DFT results

crystal, space group, system, expt., functional, remark, result
TaNi2Al5, I4/mmm, "(114) facet, NM calculation", -, DFT-r2SCAN, -, work function 4.65 eV
AgPbCuTe3, P21/m, (001) facet, -, the study of adsorption in HSE06+D4 (starting from r²SCAN+rVV10's structures), at this coverage, adsorption energy of H by HSE06+D4 0.42 eV; adsorption energy of H less that of CO by HSE06+D4 0.63 eV
NaCuTe, P4/nmm, -, -, DD-r²SCANH with spin-orbit coupling, -, excess of the least direct gap over the band gap by DD-r2SCANH 0.00 eV
1T-titanium disulphide, P-3m1, H_i, -, "r²SCAN+rVV10, against HSE06's band edges", -, formation energy of interstitial H⁺ at the valence-band top 0.47 eV
scheelite-type sodium cerium double molybdate, I-4, (114) facet, -, DFT-r2SCAN, may be polar, surface energy 0.64 J/m²
Ni7InSi16, Fm-3m, "(211) facet, NM calculation", -, DFT-r2SCAN, -, surface energy 0.83 J/m²
Hf2InC MAX phase, P63/mmc, -, -, DFT-r2SCAN, -, bulk modulus 139 GPa
C36 MgNi2, -, (10-10) facet, -, RPBE, -, adsorption energy of O by RPBE -0.82 eV; adsorption energy of CO by RPBE -1.93 eV; adsorption energy of O less that of CO by RPBE 1.10 eV
Hg2CdZnS4, I-42m, H_i, -, the study of a defect in DD-RSH-CAM (with r²SCAN's lattice and size correction), -, "formation energy of interstitial H⁺ at the valence-band top, from H2 gas, by DD-RSH-CAM -0.14 eV"
CaCd3, Pnma, -, CaCd3 (phase not stated): formation enthalpy = -30 kcal/mol (298 K), DFT-r2SCAN, -, formation energy -0.31 eV per atom
GaAl4Sb5, Imm2, -, -, DFT-HSE06, -, magnetic moment 0.00 μB per atom
SrNb4O6, P4/mmm, -, -, DFT-PBEsol, -, density 6.64 g/cm³; energy above competing phases 30 meV/atom; states at Fermi level 0.23 per eV per atom
lithium borocarbide, P63/mmc, -, -, DFT-HSE06, -, volume 7.5 Å³ per atom
MgMo2O4, Fd-3m, "(110) surface, on: anion", -, r²SCAN+U, -, adsorption energy of H on an anion -0.44 eV
YAlSe3, Pm, -, -, DFT-HSE06, -, calculated least direct gap 2.45 eV
HfZrC, Imma, slab: large, -, DFT-r2SCAN, -, adsorption energy of CO by r2SCAN -4.483 eV
Au2GeTe2S, Cmc21, -, -, HSE06+D3, -, calculated band gap 0.00 eV
LuYO3, Pnma, -, -, DFT-r2SCAN, -, density 7.69 g/cm³; energy above competing phases 74 meV/atom; cohesive energy 7.19 eV/atom
AuCu3-type lanthanum tristannide, -, -, volume = 27.17 Å³/atom (diffraction), r²SCAN+rVV10, -, volume 27.2 Å³ per atom
Na2AuSb, Cmcm, -, -, DFT-HSE06, -, calculated least direct gap 0.72 eV; calculated band gap with spin-orbit coupling 0.53 eV
silicon monotelluride, R3m, (11-20) facet, -, DFT-r2SCAN, -, surface energy 0.31 J/m²
mercury(I) azide, P21/c, -, -, r²SCAN+rVV10, -, bulk modulus 29 GPa
Fe2Co5, C2/m, (31-1) surface, -, DFT-r2SCAN, -, work function 4.85 eV
dimolybdenum nitride, I41/amd, (001) facet, -, RPBE, -, adsorption energy of O by RPBE -0.33 eV